First-principles data

fluorite-type CoSi2 (Fm-3m), +2.25% shear strain between [110] and [001]; DFT (PBEsol); density of states within about 0.2 eV of the Fermi level 0.354 states/eV per atom; mean Fermi velocity 7.267 10⁵ m/s
Be (P63/mmc); DFT (PBE); density of states within about 0.2 eV of the Fermi level 0.067 states/eV per atom; shear modulus (Hill average) 166.9 GPa; Young's modulus (Hill average) 358.7 GPa; elastic constant C11 340.7 GPa; elastic constant C12 43.36 GPa; elastic constant C13 23.64 GPa; vs measured: shear modulus 138 GPa (polycrystal, 298 K), Young's modulus 287 GPa (293 K), C11 292 GPa (hcp, 298 K), C12 26.7 GPa (hcp, single crystal, 298 K), C13 14 GPa (hcp, single crystal, 298 K)
face-centered cubic Cu; r2SCAN+rVV10; density of states within about 0.2 eV of the Fermi level 0.284 states/eV per atom; mean Fermi velocity 11.41 10⁵ m/s; shear modulus (Hill average) 60.63 GPa; Young's modulus (Hill average) 162.8 GPa; elastic constant C11 211.8 GPa; elastic constant C12 152.2 GPa; vs measured: shear modulus 46.4 GPa (annealed), Young's modulus 123 GPa (fcc), C11 170 GPa (fcc, single crystal, 298 K), C12 123 GPa (fcc, single crystal, 298 K)
Ru3Si2 (P-6m2), on the lattice of Ru3Ge2; DFT (PBEsol); density of states within about 0.2 eV of the Fermi level 1.097 states/eV per atom
TaWMo2As4 (Pmm2), using the TaWMo2P4 cell parameters; DFT (PBE); density of states within about 0.2 eV of the Fermi level 0.451 states/eV per atom
KSnS2 (R-3m), uniaxial [0001] strain of +1%; DFT (PBE); density of states within about 0.2 eV of the Fermi level 0.751 states/eV per atom; mean Fermi velocity 2.466 10⁵ m/s; energy relative to the unstrained cell 0.392 meV/atom; uniaxial stress, positive in tension 0.499 GPa
RbSr3AsSe2 (P4/mmm); revPBE; density of states within about 0.2 eV of the Fermi level 0.217 states/eV per atom
TiVO4 (I-4m2), -2% biaxial strain in the (110) plane; DFT (PBE); density of states within about 0.2 eV of the Fermi level 0.527 states/eV per atom; spin polarisation near the Fermi level 93.07 %; largest spin moment on one atom 0.958 μB; energy relative to the unstrained cell 6.038 meV/atom; mean in-plane stress, positive in tension -4.159 GPa
CrMnO4 (Cmmm), under 5 GPa pressure; DFT (PBEsol); density of states within about 0.2 eV of the Fermi level 0.359 states/eV per atom; spin polarisation near the Fermi level -66.73 %; largest spin moment on one atom 2.372 μB
TaMoS2Te2 (P3m1), +1.6% biaxial strain in the (0001) plane; PBE+D3(BJ); density of states within about 0.2 eV of the Fermi level 0.560 states/eV per atom; energy relative to the unstrained cell 5.812 meV/atom; mean in-plane stress, positive in tension 2.963 GPa
MnBi (P63/mmc); rVV10; density of states within about 0.2 eV of the Fermi level 0.479 states/eV per atom; mean Fermi velocity 5.446 10⁵ m/s; spin polarisation near the Fermi level 4.39 %; largest spin moment on one atom 3.459 μB; vs measured: ordered moment 3.9 μB (for Mn, at 5 K, by neutron diffraction, on a single crystal)
TaVSe5 (I4mm), under 2 GPa pressure; DFT-LDA; density of states within about 0.2 eV of the Fermi level 0.635 states/eV per atom
WMoN2 (P-3m1); r2SCAN meta-GGA; density of states within about 0.2 eV of the Fermi level 0.431 states/eV per atom; mean Fermi velocity 7.532 10⁵ m/s
WTi2VSi4 (Pmm2), (001) biaxial strain, ε = -2.25%; DFT (PBEsol); density of states within about 0.2 eV of the Fermi level 0.596 states/eV per atom
CuSbTe2 (R-3m); DFT (PBE); density of states within about 0.2 eV of the Fermi level 0.339 states/eV per atom
AuCd (Pm-3m), using the AuZn cell parameters; SCAN; density of states within about 0.2 eV of the Fermi level 0.210 states/eV per atom